Computed values

crystal & space group & case & theory & remark & result & lab value \\
\hline
AlBi3Mo4N12 & C2 & - & DFT-HSE06 & - & mean atomic volume 15 Å^3/atom & - \\
monoclinic lead mercury telluride PbHg3Te4 & Pm & - & DFT-PBEsol & doubtful: a label or description may not fit the structure that was computed & average DOS within approximately ±0.4 eV of the Fermi level 0.237 states/eV per atom; configurational energy (Amm2 ordering taken as zero) 0.004 meV per atom & - \\
monoclinic La2Mg5Zn3 intermetallic & C2 & on the lattice of La2Zn3Ag5 & DFT-PBEsol & - & average DOS within approximately ±0.2 eV of the Fermi level 0.681 states/eV per atom & - \\
rhombohedral In4B3As7 & R3m & - & DFT (LDA) & doubtful: it includes the strain energy of another functional's geometry & formation energy 0.2 eV per atom & - \\
Sr2YScAg4Zn4 & C2/m & - & DFT-r2SCAN & - & average DOS within approximately ±0.4 eV of the Fermi level 0.712 states/eV per atom & - \\
hexagonal silver silicide Ag2Si3 & P63/mmc & - & DFT-PBEsol & - & incompressibility 86 GPa & - \\
Ca3Ga3Si2SbO14 & P321 & +3% biaxial strain in the (0001) plane, other dimensions held & DD-RSH-CAM & - & calculated direct band gap 7.165 eV & - \\
tetragonal Hf5Os4Co intermetallic & P4/mmm & - & MACE-MPA-0 (machine-learned potential) & - & incompressibility 210 GPa & - \\
Cd8S6TeSe & Pm & on the lattice of Hg8S6TeSe & DFT-r2SCAN & - & CBM effective mass 0.13 mₑ & - \\
HgS & R3m & - & Stillinger-Weber (force field) & - & mean atomic volume 25 Å^3/atom & HgS (F-43m): volume 25.05 Å³/atom (diffraction) \\
rhombohedral silver vanadium sulfide AgVS2 & R3m & - & DFT-PBEsol & - & calculated density 5.949 g/cm3; nearest-neighbor distance averaged over all atoms 2.454 Å; cell length a 3.115 Å; lattice constant c 22.21 Å; ⟨d⟩ from the Ag site to its 6 NNs 2.851 Å & - \\
orthorhombic magnesium cadmium oxide Mg3CdO4 & Cmmm & - & DFT-PBEsol & - & Debye characteristic temperature from elastic data 647.7 K & - \\
tetragonal Y2PtZn intermetallic & P4/mmm & on the lattice of Y2NiZn & DFT-HSE06 & - & calculated band gap 0.0 eV & - \\
tetragonal CH4N2Se & P-421m & +3% biaxial strain in the (001) plane & HSE06+BSE & - & binding energy of the lowest Q = 0 exciton 2.393 eV; spectral position of the lowest-energy bright exciton 3.307 eV & - \\
tetragonal molybdenum chromium nickel nitride Mo2CrNiN & P4/mmm & - & AM05+SOC & - & average DOS within approximately ±0.2 eV of the Fermi level 1.054 states/eV per atom & - \\
CClN & I4mm & at 1.5 GPa & vdW-DF3-opt2 & - & calculated direct band gap 4.659 eV & - \\
NaAgTa2N4 & P1 & at 4 GPa & DFT-r2SCAN & - & harmonic mean of the directional hole effective masses 1.339 mₑ & - \\
tetragonal SrAu5Zn intermetallic & I-4m2 & - & DFT-r2SCAN & - & cell length a 7.191 Å; lattice constant c 5.329 Å; calculated density 13.71 g/cm3; nearest-neighbor distance averaged over all atoms 2.812 Å & - \\
Cs2PbZn2S4 & C2/m & +0.8% biaxial strain in the (001) plane & DFT-r2SCAN & - & harmonic mean of the directional hole effective masses 1.202 mₑ; 50th-percentile optical transition energy 5.638 eV; strain energy Es 0.589 meV per atom; avg. in-plane stress (+ = tension) 0.500 GPa & - \\
K2HgSiSe4 & I-42m & - & DFT-PBEsol & - & lowest zone-center optical phonon frequency (negative if imaginary) 36.98 cm⁻¹; ε∞ (isotropic average) 5.999; isotropically averaged refractive index n(λ → ∞) 2.449 & - \\
W2CoPt2Ni & P4mm & - & DFT-PBEsol & - & net magnetic moment μ 0.3 μ_B/atom & - \\
monoclinic lead cadmium sulfide PbCd3S4 & Pm & - & DFT-HSE06 & - & calculated direct band gap 2.657 eV; harmonic mean of the directional hole effective masses 0.808 mₑ & - \\
Ge2H4O2SSe & Pc & - & MS-PBEl & - & harmonic mean of the directional hole effective masses 1.202 mₑ & - \\
Be2Sn2P3Sb & C2 & - & vdW-DF2 & - & incompressibility 56 GPa & - \\
trigonal VTi2Si2C5 & P3m1 & - & DFT-r2SCAN & - & calculated density 3.739 g/cm3; nearest-neighbor distance averaged over all atoms 1.933 Å; cell length a 3.189 Å; lattice constant c 13.25 Å; ⟨d⟩ from the V site to its 4 NNs 1.958 Å & - \\
MgSbSe3 & R-3 & - & GLLB-SC & - & CBM effective mass 0.54 mₑ & - \\
hexagonal AuSn intermetallic & P6/mmm & - & DFT (LDA) & doubtful: it relaxed to a cell whose proportions differ from the given one's by over 8% & average DOS within approximately ±0.2 eV of the Fermi level 0.468 states/eV per atom & - \\
TaS2 & Pa-3 & - & HISS+SOC & - & average DOS within approximately ±0.4 eV of the Fermi level 0.591 states/eV per atom & - \\
orthorhombic Mo6W5Ru intermetallic & Immm & - & PET-OMat-S (machine-learned potential) & - & formation energy 0.0 eV per atom & - \\
rhombohedral molybdenum cobalt silicide MoCoSi4 & R-3m & - & MACE-MPA-0 (machine-learned potential) & - & elastic constant C44 113.8 GPa; Poisson's ratio (Voigt–Reuss–Hill average) 0.308; longitudinal wave speed cL in a polycrystal 6.519 km s⁻¹; polycrystalline transverse sound velocity 3.436 km s⁻¹; Debye characteristic temperature from elastic data 474.3 K & - \\
monoclinic C6H4ClNO & P21 & at 1.5 GPa & r2SCAN+D3(BJ) & doubtful & harmonic mean of the directional hole effective masses 4.816 mₑ & - \\
orthorhombic chromium molybdenum arsenide CrMoAs2 & Pmc21 & at 4 GPa & HSE12s & - & average DOS within approximately ±0.2 eV of the Fermi level 0.386 states/eV per atom & - \\